DFT results

At the HSE06+BSE level, BaCdNH [P6_3mc] shows a median energy of optical transitions of 4.275 eV.

At the PET-MAD-S 1.6 (machine-learned potential) level, V2CS [P6_3/mmc] shows a softest optical mode frequency at q = 0 (negative if unstable) of 115.0 cm^-1.

At the PBEsol level, HfSi6C3Ge4 [R3m] shows an E_form of 0.23 eV/atom.

According to r2SCAN, CoPdAuAgSn4 [Cm] has an E_form of -0.11 eV/atom.

According to LDA, Cr4BC [I422] has a DOS within ~0.2 eV of EF of 0.866 states/eV per atom.

According to revTPSS, GeTa4C4Sn [I-4] (remark: doubtful: it includes the strain energy of another functional's geometry) has an E_form of 0.41 eV/atom.

According to PBEsol, SnAu2SbBi2 [Cm] (at 1 GPa) has a distance from Sn to its farthest first-shell neighbor of 3.470 Å and a dilatation ΔV/V of -1.330 %.

At the MS2 level, Ga2AlAs3 [I-4m2] (+1.2% biaxial strain in the (001) plane) shows a strain energy of 1.942 meV atom⁻¹ and an average in-plane stress (tensile positive) of 1.193 GPa.

At the PBEsol level, Ni2AgRu4 [Imm2] (on the lattice of Ni2AgCu4) shows a calculated bandgap energy of 0.00 eV.

Experimentally, HgS (phase not stated) has a formation enthalpy of -13.9 kcal/mol, or -0.301 eV/atom (298 K). At the vdW-DF3-opt2 level, rock-salt HgS (remark: doubtful: it includes the strain energy of another functional's geometry) shows an E_form of -0.12 eV/atom.

At the r2SCAN level, Zr2MnIr2CuAl2 [Fmm2] shows a crystallographic density Dx of 10.12 g cm⁻³, a mean distance to the closest neighbouring atom of 2.653 Å, an a-axis length of 8.713 Å, a lattice parameter b of 8.795 Å and a c-axis length of 12.66 Å.

At the TASK level, Ta2NbMo6 [C2/m] shows a calculated bandgap energy of 0.00 eV.

At the BEEF-vdW level, K2NaBi [P6_3/mmc] shows a single-crystal elastic constant C44 of 7.06 GPa, a Poisson's ratio (Hill) of 0.225, a longitudinal wave speed cL in a polycrystal of 2.776 km/s, an aggregate shear-wave velocity VS of 1.653 km/s and a Debye temperature from elastic constants of 156.4 K.

At the PBEsol level, Li2KAsI6 [R-3] shows a single-crystal elastic constant C33 of 12.35 GPa, a single-crystal elastic constant C44 of 4.00 GPa, a Poisson's ratio (Hill) of 0.253, a longitudinal wave speed cL in a polycrystal of 2.197 km/s, an aggregate shear-wave velocity VS of 1.263 km/s and a Debye temperature from elastic constants of 124.8 K.

According to LDA, InCuTiCl6 [P312] (-1.5% biaxial strain in the (0001) plane) has a calculated bandgap energy of 0.42 eV.

Experimentally, Ni (Fm-3m) has a volume of 10.94 Å³/atom (293 K, diffraction). At the r2SCAN+rVV10 level, hcp Ni [P6_3/mmc] shows an atomic volume of 10.5 Å^3/atom.

According to PET-OMat-S (machine-learned potential), RuCo3GeSi3 [R3] (-3% biaxial strain in the (0001) plane) has an atomic volume of 11.5 Å^3/atom.

According to PBEsol, Ba2SrSn2O7 [I4/mmm] (at 5 GPa) has a me* of 0.37 m₀.

At the HSE06+D3 level, W2MoSe3STe2 [P1] (P1 order with 46% unlike pairs) shows a calculated bandgap energy of 1.36 eV.

According to HSE06, Ag2ZnSnS4 [C2] (remark: doubtful: it includes the strain energy of another functional's geometry) has a relative energy vs. I-42m ordering of -20.30 meV atom⁻¹.

According to PBEsol, Bi2RuAlO6 [R-3m] (on the lattice of Bi2RuFeO6) has a magnetic moment per atom of 0.10 μ_B/atom.

According to PET-MAD-S 1.6 (machine-learned potential), Ga4PBi3 [P-43m] has an E_form of -0.07 eV/atom.

At the optB88-vdW level, PdPt3Se8 [R-3] (+1.6% biaxial strain in the (0001) plane) shows a calculated bandgap energy of 0.00 eV.

According to PBEsol, GeIn2S2Te2 [Pmm2] (at 0.5 GPa) has a calculated bandgap energy of 0.00 eV.

According to PET-OMat-S (machine-learned potential), Fe2ZrSn2 [I4/mmm] has a Hill-averaged shear modulus GH of 31.60 GPa, a polycrystalline Young's modulus (Hill) of 86.21 GPa, a single-crystal elastic constant C11 of 123.8 GPa, a single-crystal elastic constant C12 of 103.0 GPa, a single-crystal elastic constant C13 of 88.96 GPa and a single-crystal elastic constant C33 of 141.8 GPa.

According to HSE06, In3GaAl2Sb6 [Cm] (Cm order with 50% unlike pairs) has a crystallographic density Dx of 5.185 g cm⁻³, a mean distance to the closest neighbouring atom of 2.719 Å, an a-axis length of 15.57 Å, a lattice parameter b of 8.968 Å, a c-axis length of 13.45 Å and a conventional unit-cell parameter β of 125.2 deg.

At the r2SCAN level, Sn3As4 [P-43m] shows an atomic volume of 28.1 Å^3/atom.

At the AM05 level, Hf3Nb3Pt2 [Pmm2] (-3% uniaxial strain along [010]) shows a DOS within ~0.2 eV of EF of 0.646 states/eV per atom.

According to HSE06, Zn4SeSTe2 [Aem2] has an atomic volume of 25.0 Å^3/atom.

At the GLLB-SC level, CdBH5 [C2/c] (-0.5% biaxial strain in the (001) plane) (remark: doubtful) shows a harmonic mean of the directional hole effective masses of 1.144 m₀.

At the PBEsol level, AgCo4MnSe8 [F-43m] shows a magnetic moment per atom of 0.29 μ_B/atom.

According to HSE06, BaLi4As2 [R-3m] has a calculated min. direct gap of 1.822 eV and a harmonic mean of the directional hole effective masses of 0.400 m₀.